Task: estimate the DFT-r2SCAN result for GdCuSb₂ (P4/nmm, tetragonal).
Answer: shear modulus 30 GPa and tensile modulus 79 GPa

Task: estimate the DFT-r2SCAN result for LuMg₂NbN₄ (C2/c, monoclinic).
Answer: ρ 6.86 g cm⁻³, energy relative to competing phases 58 meV atom⁻¹ and cohesive energy Ec 5.56 eV/atom

Task: estimate the DFT-r2SCAN result for TcP₃ (Pnma, orthorhombic).
Answer: total magnetic moment per atom 0.00 Bohr magnetons per atom

Task: estimate the DFT-r2SCAN result for EuYbAs (I4/mmm).
Answer: formation energy per atom -1.18 eV/atom

Task: estimate the DFT-r2SCAN result for NaMoSi₂O₆ (P-1, triclinic).
Answer: formation energy per atom -2.57 eV/atom

Task: estimate the derived from a Pourbaix diagram (r2SCAN, with tabulated energies of ions and oxides) result for ullmannite-type NiSbSe.
Answer: highest energy above the Pourbaix hull per Ni atom at pH 0 for potentials from −0.2 to 0.2 V 0.84 eV

Q: What does DFT-r2SCAN give for Zn₃Sn₃As₂P₄ (Cm, monoclinic)?
A: The mean atomic volume is 23.5 Å³/atom.

Q: What does DFT-HSE06 give for Th3P4-type Ti3N4 (I-43d)?
A: The calculated band-gap energy is 1.05 eV.
When Ti3N4 (phase not stated) is measured, the optical gap is 0.93 eV.

Q: What does DFT-r2SCAN give for BaRh₂Pb₃ (P6/mmm, hexagonal)?
A: The mean atomic volume is 25.8 Å³/atom.

Q: What does DFT-r2SCAN give for ThIrSi₃ (I4mm, tetragonal)?
A: The mean atomic volume is 17.7 Å³/atom.

Task: estimate the r2SCAN+D4 result for HgSi₂F₆ (P2₁/c, monoclinic).
Answer: mean atomic volume 16.2 Å³/atom

Q: What does DFT (LDA) give for LaBiSb₄ (P2₁/m, monoclinic) (compare: mixture)?
A: The calculated LDA band gap is 0.00 eV.

Task: estimate the r2SCANh result for tetragonal chalcocite (Cu₂S).
Answer: calculated minimum direct energy gap 1.73 eV, ρ 6.00 g cm⁻³ and energy relative to competing phases 9 meV atom⁻¹
In the lab, it shows a density of 5.93 g/cm³ (tetragonal, quenched high-pressure form, specific gravity). In the lab, Cu2S (monoclinic low chalcocite, P21/c) shows a smallest direct gap of 1.47 eV (nanostructure, film, UV-visible reflectance).

Q: What does DFT-r2SCAN give for NpGa2 (P63/mmc)?
A: The formation energy per atom is -0.55 eV/atom.

Q: What does DFT-PBE give for SrRh₆As₄ (P-6m2, hexagonal)?
A: The formation energy per atom is -0.61 eV/atom.

Q: What does DFT-r2SCAN give for ScCoBe₄ (Cmmm, orthorhombic)?
A: The shear modulus is 84 GPa and the tensile modulus is 205 GPa.

Task: estimate the a Pourbaix diagram (r2SCAN+U, with tabulated energies of ions and oxides) result for Cs₃Co₂O₅ (Cm, monoclinic) (pH: 7).
Answer: thermodynamic driving force for aqueous decomposition at pH 7 and a potential of 1.23 V 0.57 eV/atom, mole fraction of constituent elements other than O and H leached or evolved as gas at 1.23 V, pH 7 60 % and volume of oxygen-bearing solid decomposition products relative to the original volume at 1.23 V and pH 7 0.3

Task: estimate the r2SCAN+rVV10 result for Sc₂SnF₈ (Cmcm, orthorhombic).
Answer: total magnetic moment per atom 0.00 Bohr magnetons per atom

Task: estimate the DFT-r2SCAN result for Li₃RhH₄ (Cmcm, orthorhombic).
Answer: ρ 2.90 g cm⁻³, energy relative to competing phases -18 meV atom⁻¹ and cohesive energy Ec 2.91 eV/atom

Q: What does DFT-PBE give for CsTi₂Se₄ (R-3m, rhombohedral) (spin-restricted)?
A: The ρ is 4.47 g cm⁻³, the cohesive energy Ec is 4.36 eV/atom and the total density of states (TDOS) at EF is 0.55 per eV per atom.

Task: estimate the DFT-r2SCAN result for La₂ScAlO₆ (R-3, rhombohedral).
Answer: total magnetic moment per atom 0.00 Bohr magnetons per atom

Q: What does DFT-HSE06 give for Cs₂ThI₃Cl₃ (R3m, rhombohedral)?
A: The calculated band-gap energy is 4.46 eV.

Q: What does r2SCAN+rVV10 give for La₂CTe (R-3m, rhombohedral)?
A: The mean atomic volume is 26.9 Å³/atom.

Q: What does DFT-HSE06 give for LiBiTe₂ (R-3m, rhombohedral)?
A: The calculated minimum direct energy gap is 1.59 eV.